WC predicts that In₂Ga [P-62m, No. 189] has an average DOS within approximately ±0.2 eV of the Fermi level of 0.504 states/eV per atom.
PBE gives chalcopyrite AgAlSe₂ (-4.5% biaxial strain in the (100) plane) a cell volume per atom of 24 Å³ per atom. Experiment gives unstrained AgAlSe2 (I-42d) a volume of 23.83 Å³/atom (diffraction).
r2SCAN+SOC predicts that YInF₆ [P4/mmm, No. 123] (+1.5% biaxial strain in the (110) plane) (remark: doubtful) has an orientationally averaged effective hole mass (harmonic average) of 3.502 m₀.
r2SCAN+rVV10 predicts that AuSn8Sb [C222] (remark: doubtful: it includes the strain energy of another functional's geometry) has an E_form of 0.1 eV/atom.
RPBE gives NiSi2 [Fm-3m] an average DOS within approximately ±0.2 eV of the Fermi level of 0.303 states/eV per atom, a mean Fermi velocity ⟨vF⟩ of 6.865 10⁵ m/s, a modulus of rigidity (Hill average) of 45.70 GPa, a VRH-averaged elastic modulus E of 123.4 GPa, a single-crystal elastic constant C11 of 172.4 GPa and a single-crystal elastic constant C12 of 120.0 GPa.
PBE predicts that Ag₅Ti₂F₁₃ [C2/m, No. 12] (+1% biaxial strain in the (001) plane) (remark: doubtful) has a CBM effective mass of 3.34 m₀.
LDA predicts that Pb₂ZrTiO₆ [I4mm, No. 107] has an E_form of -2.7 eV/atom.
PET-MAD-S 1.6 (machine-learned potential) predicts that PbCdS₂ [R-3m, No. 166] (on the lattice of PbCdSe2) (remark: without LO-TO splitting) has a maximum zone-center phonon frequency (no LO-TO splitting) of 220 cm⁻¹.
HSEsol predicts that NaBiTi₂O₆ [R3, No. 146] (at 4 GPa) has a computed direct band gap of 3.959 eV. Experiment gives Bi0.5Na0.5TiO3 (rhombohedral perovskite, R3c) at ambient pressure a band gap of 3.07 eV (powder, UV-vis absorption).
PBE gives elpasolite Cs₂KInF₆ [Fm-3m, No. 225] (+3% shear strain between [110] and [001]) a CBM effective mass of 0.57 m₀.
PBEsol predicts that Ba2CoMoO6 [Fm-3m] has a cell volume per atom of 13 Å³ per atom. When it is measured, the volume is 13.22 Å³/atom (diffraction).
LAK gives InGa₆AlN₈ [Cm, No. 8] (-1.5% uniaxial strain along [100]) an orientationally averaged effective hole mass (harmonic average) of 0.690 m₀.